DFT results

* Cu2SSe [P-6m2], at 12 GPa: WC volume 16.4 Å³/atom
* TiSiO4 [F-43m], P = 1.5 GPa: PBE volume 20.7 Å³/atom
* wurtzite GaN [P63mc], +3% equibiaxial strain in (11-20): SCAN volume 11.9 Å³/atom; vs experimental value: unstrained GaN (P63mc): volume 11.52 Å³/atom (diffraction)
* Co4Pb2O9F2 [C2/m]: PBE+U volume 11.7 Å³/atom
* Sr2MgBiO6 [Fm-3m]: r2SCAN volume 13.6 Å³/atom
* Ba2InNbO6 [P4/mmm], at 12 GPa: PBE volume 13.7 Å³/atom
* ordered Hf0.25Zr0.75O2 [Pmm2], +1.5% equibiaxial strain in (010): SevenNet-l3i5 (machine-learned potential) volume 11.8 Å³/atom
* Ta3AlC2 [P63/mmc], +1.2% biaxial strain in the (0001) plane: MACE-MPA-0 (machine-learned potential) volume 13.3 Å³/atom; vs experimental value: unstrained Ta3AlC2 (P63/mmc): volume 13.32 Å³/atom (293 K, diffraction)